- VS$_{2}$, 2D sheet: r2SCAN magnetic moment per atom 0.33 μB per atom
- WSSe (P$\bar{3}$m1), 2D sheet, N = 2 layers: PBE0@PBE calculated energy band gap 2.36 eV; vs measured: WSSe (P3m1): optical gap = 1.89 eV (film, 1 layer, 4 K, reflectance contrast and photoluminescence)
- B2 AlFe, Sn replacing Al, sublattice concentration 1/16: LDA (VWN) DOS within ~0.4 eV of E$_{F}$ 1.101 states/eV per atom, spin polarisation of the electronic states near the Fermi level -53.36 %, net spin magnetisation per cell 9.638 μ_B, largest on-site spin moment 0.791 μ_B
- GaAl5Sb6 (Pm): SevenNet-l3i5 (machine-learned potential) formation energy from the elements -0.17 eV atom⁻¹
- Na$_{5}$C$_{3}$N$_{6}$ (Im$\bar{3}$m), P replacing C, sublattice concentration 1/6: optB86b-vdW (remark: doubtful: it includes the strain energy of another functional's geometry) energy of substitution 1.09 eV
- Al$_{4}$CuAu (Cmme): PET-MAD-S 1.6 (machine-learned potential) V/N 16.0 Å³ per atom
- BiSbTe3 (R3m), sheet, 3 layers: MACE-MPA-0+D3(BJ) (machine-learned potential) energy of cleavage 0.50 J m⁻²
- ordered Ba$_{0.5}$Sr$_{0.25}$Ca$_{0.25}$TiO$_{3}$ (I4/mmm): MACE-MPA-0 (machine-learned potential) (remark: doubtful: the cell and its end members may not have kept one structure) energy of mixing ΔE$_{mix}$ (reference states: BaSrTi$_{2}$O$_{6}$ and BaCaTi$_{2}$O$_{6}$, both in space group P4/mmm) -0.076 meV/atom
- In$_{3}$TiO$_{6}$ (R3): PBE+rVV10L (remark: doubtful) DOS within ~0.4 eV of E$_{F}$ 0.283 states/eV per atom, spin polarisation of the electronic states near the Fermi level 36.55 %
- 15R-ZnS, (11$\bar{2}$0) surface, 7.6 Å thin film: PBEsol mean distance to the closest neighbouring atom 2.261 Å, film thickness t from the outermost nuclear positions 6.040 Å, smallest interatomic separation 2.237 Å
- Al$_{3}$P$_{2}$As (I$\bar{4}$m2), (100) surface, 5.9 Å thin film: HSE06@PBE calculated direct gap E$_{g}$,dir 1.205 eV
- bcc Cr, (110) surface, 10.1 Å thin film: RPBE (remark: doubtful) surface energy 3.20 J m⁻²; vs measured: Cr (bcc, Im-3m): mean surface energy = 2.2 J/m²
- Co, (0001) film, about 10 Å thick, with Ir for the outermost Co: PBE magnetic moment per atom 1.14 μB per atom
- CoSi (Pnma): PBE+rVV10L formation energy from the elements -0.55 eV atom⁻¹; vs measured: CoSi (P213): formation enthalpy = -100 kJ/mol (298 K)
- HfZrCl8 (P2): PBE+D3(BJ) (remark: doubtful) b-axis lattice constant 7.431 Å
- LiOH (P4/nmm), 2D sheet, N = 2 layers: PBE+D3(BJ) energy of cleavage 0.46 J m⁻²
- Al$_{2}$Ga$_{3}$InN$_{6}$ (Cm), neutral N monovacancy (next to 1 Al and 3 Ga), 24-atom simulation cell: PBE calculated largest eigenvalue gap in the neighborhood of the Fermi level 1.667 eV, calculated gap between the highest occupied and lowest unoccupied levels 0.000 eV
- AlBaSiH (P3m1), +0.5% biaxial strain in the (0001) plane, indexed on the ordered cell: LAK calculated largest eigenvalue gap in the neighborhood of the Fermi level 1.093 eV, calculated gap between the highest occupied and lowest unoccupied levels 1.093 eV
- polar orthorhombic ZrO$_{2}$, (010) surface, 10.2 Å thin film: MACE-MPA-0 (machine-learned potential) surface energy 1.42 J m⁻²; vs measured: ZrO2 (amorphous): mean surface energy = 0.7 J/m² (surface enthalpy, derived from calorimetric data)
- Sn$_{4}$Pd$_{3}$NiZr$_{4}$ (P$\bar{4}$3m): PET-OMat-S (machine-learned potential) formation energy from the elements -0.76 eV atom⁻¹
- Bi$_{2}$Te$_{2}$Se (R3m), 2D sheet, 1L: HSE06@PBE (remark: doubtful) IP 5.61 eV
- PdTeSe (P3m1): SevenNet-l3i5 (machine-learned potential) formation energy from the elements -0.31 eV atom⁻¹
- wurtzite GaSb, (10$\bar{1}$0) surface, 3.7 Å thin film: PBEsol IP 4.94 eV; vs measured: GaSb (F-43m): ionisation energy = 4.76 eV
- Fe$_{2}$GdSb$_{2}$ (I4/mmm), (101) surface, 7.5 Å thin film: PBE magnetic moment per atom 2.41 μB per atom
- ordered NiGe$_{0.5}$Si$_{0.5}$ (P2$_{1}$/m), (010) surface, 5.1 Å thin film: PBE DOS within ~0.2 eV of E$_{F}$ 0.538 states/eV per atom
- Al$_{2}$SrSi$_{2}$ (P$\bar{3}$m1), (11$\bar{2}$0) surface, 6.3 Å thin film: PBE+D3 WF 3.80 eV
- AlCo$_{3}$Fe$_{2}$ (P4/mmm): LDA DOS within ~0.2 eV of E$_{F}$ 0.387 states/eV per atom, spin polarisation of the electronic states near the Fermi level -10.12 %, largest on-site spin moment 2.908 μ_B
- ordered Mg$_{0.25}$Cd$_{0.25}$Zn$_{0.5}$O (Pm): PBE (remark: doubtful) ε(0) 10.0
- ordered Y$_{2}$Sc$_{0.5}$In$_{0.5}$N$_{3}$ (Cm): PBE formation energy from the elements -1.39 eV atom⁻¹
- Al$_{3}$Ga$_{2}$InP$_{6}$ (Cm): PBEsol reciprocal of the direction-averaged inverse hole effective mass 0.341 m0, Hill-averaged shear modulus G$_{H}$ 43.71 GPa, isotropic Young's modulus in the Voigt–Reuss–Hill (VRH) scheme 111.4 GPa, max. Γ phonon freq. (computed cell) 436.0 1/cm
- anatase-type SnO$_{2}$, (001) surface, 10.4 Å thin film: HSE06 (remark: doubtful: the step to a band edge, which was taken from another method's bands, may not hold here) calculated energy band gap 1.09 eV; vs measured: SnO2 (P42/mnm): band gap = 3.7 eV (n-type)
- Ti$_{2}$CN (R$\bar{3}$m), (11$\bar{2}$0) surface, 4.5 Å thin film: PBEsol DOS within ~0.2 eV of E$_{F}$ 0.416 states/eV per atom